DFT results

CdZnSe$_2$ (R3m)
functional: DFT-LDA
mean atomic volume: 24.2 Å³/atom

Hf3Ta9In10 (C2/m)
functional: DFT (PBE)
mean atomic volume: 20.7 Å³/atom

Rb$_2$CrF$_6$ (Fm$\bar{3}$m)
functional: DFT (PBEsol)
mean atomic volume: 16.9 Å³/atom
lab value: volume = 17.20 Å³/atom (diffraction)

Ga$_2$NP (Pmn2$_1$)
functional: MACE-MPA-0 (machine-learned potential)
mean atomic volume: 16.0 Å³/atom

InGaTe5 (I-4)
functional: PET-OMat-S (machine-learned potential)
mean atomic volume: 35.7 Å³/atom

HfVO$_4$ (Cmmm)
functional: DFT (PBEsol)
mean atomic volume: 11.0 Å³/atom

CdGe$_3$S$_4$ (R3m)
functional: DFT (PBE)
mean atomic volume: 21.0 Å³/atom

NiIrGe (P4/nmm)
functional: PET-OMat-S (machine-learned potential)
mean atomic volume: 13.5 Å³/atom